Formula & Symmetry & System & Functional & Remark & Result & experiment \\
\hline
Li$_2$Pd & P6/mmm, No. 191 & - & PET-MAD-S 1.6 (machine-learned potential) & - & formation energy -0.3 eV atom⁻¹ & - \\
In$_2$LiMg & F$\bar{4}$3m, No. 216 & - & PBE+D3+SOC & - & density of electronic states g(E) within roughly 0.2 eV on either side of the Fermi level 0.488 states/eV per atom; average v$_F$ 9.265 10⁵ m/s & - \\
CsCl-type cobalt monoaluminide & - & (001) biaxial strain, ε = -2% & PET-OMat-S (machine-learned potential) & without LO-TO splitting & maximum zone-center phonon frequency (no LO-TO splitting) 338 cm-1 & - \\
Co$_6$Ge$_6$Hf & P6/mmm, No. 191 & -0.8% uniaxial strain parallel to [1$\bar{1}$00] & SevenNet-l3i5 (machine-learned potential) & - & E(ε) − E(0) 0.433 meV/atom; uniaxial stress σ (positive in tension) -1.305 GPa & - \\
Sr2HfZrO6 & P4/mmm & - & DFT-PBE & - & formation energy -3.3 eV atom⁻¹ & - \\
elemental selenium & Pbam, No. 55 & - & DFT-r2SCAN & doubtful: it includes the strain energy of another functional's geometry & energy per atom referenced to the C2/m structure -27.01 meV/atom & - \\
CoNiSi$_4$ & P4/mmm, No. 123 & (001) biaxial strain, ε = +1% & GFN1-xTB (tight binding) & - & E(ε) − E(0) 1.058 meV/atom; average in-plane stress (tensile positive) 1.205 GPa & - \\
4H-carborundum & - & (0001) biaxial strain, ε = +2.25% & DFT (LDA) & - & average volume per atom 11 Å³ per atom & unstrained SiC (R3m): volume 10.33 Å³/atom (diffraction) \\
cubic lead hafnium oxide & Pm$\bar{3}$m, No. 221 & 4 GPa, Pmmm initial configuration & DFT-PBEsol & - & average volume per atom 14 Å³ per atom & PbHfO3 (Pbam) at ambient pressure: volume 13.97 Å³/atom (diffraction) \\
ordered Ta$_{0.25}$Nb$_{0.75}$N & P$\bar{6}$m2, No. 187 & (10$\bar{1}$0) plane strained biaxially by +1.5%, remaining dimensions unchanged & DFT (LDA) & - & density of electronic states g(E) within roughly 0.2 eV on either side of the Fermi level 0.199 states/eV per atom; E(ε) − E(0) 12.14 meV/atom; average in-plane stress (tensile positive) 12.12 GPa & - \\
Fe$_9$NiPd$_2$ & P4/mmm, No. 123 & - & MACE-MPA-0 (machine-learned potential) & - & formation energy 0.1 eV atom⁻¹ & - \\
monoclinic magnesium wolframate & - & (010) biaxial strain, ε = -3% & DFT-r2SCAN & doubtful & harmonic mean of the directional hole effective masses 1.461 m₀ & - \\
ordered BaHf$_{0.5}$Zr$_{0.5}$Te$_3$ & P$\bar{3}$m1, No. 164 & - & DFT-PBEsol & - & density of electronic states g(E) within roughly 0.2 eV on either side of the Fermi level 0.380 states/eV per atom & - \\
ordered GeS$_{0.25}$Se$_{0.75}$ & Pm, No. 6 & -1% uniaxial strain parallel to [001] & DFT (LDA) & - & average volume per atom 21 Å³ per atom & - \\
Bi$_2$ITe & R$\bar{3}$m, No. 166 & - & PBE+D3(BJ) & - & computed bandgap energy 0.0 eV & - \\
As$_2$CuNiSr & I$\bar{4}$m2, No. 119 & +3% uniaxial strain parallel to [100] & DFT (LDA) & doubtful: it includes the strain energy of another functional's geometry & E(ε) − E(0) 12.43 meV/atom & - \\
Co2Ni2SiGe3 & Pm & - & DFT-r2SCAN & - & computed bandgap energy 0.0 eV & - \\
Al$_2$In$_4$P$_3$Sb$_3$ & Cm, No. 8 & - & PET-OMat-S (machine-learned potential) & - & isotropic shear modulus μ (Hill approximation) 26.23 GPa; E$_{VRH}$ 67.00 GPa & - \\
Co$_2$HfSi$_2$ & I4/mmm, No. 139 & (001) biaxial strain, ε = -3% & rSCAN & - & density of electronic states g(E) within roughly 0.2 eV on either side of the Fermi level 0.405 states/eV per atom & - \\
BaO$_6$Zr$_3$ & P4/mmm, No. 123 & cell parameters taken from BaTi$_3$O$_6$ & PW91 & doubtful: the cells may be in different spin or electronic states, so their differences needn't come from the stated change & density of electronic states g(E) within roughly 0.2 eV on either side of the Fermi level 0.476 states/eV per atom & - \\
Mn2ZnHgSb4 & P-3m1 & - & MACE-MPA-0 (machine-learned potential) & not the ground state & elastic constant C$_{44}$ 14.54 GPa & - \\
MoMn4SiC & Cmc2_1, #36 & - & DFT-PBE & - & a 10.16 Å; unit-cell edge length b 8.040 Å; lattice constant c 7.626 Å & - \\
SnO2 & P6222 & - & MS2 & doubtful & harmonic mean of the directional hole effective masses 8.598 m₀ & - \\
GaK$_2$NaP$_2$ & Ibam, No. 72 & +1.5% uniaxial strain parallel to [010] & HSE06@PBE & - & computed bandgap energy 2.0 eV & - \\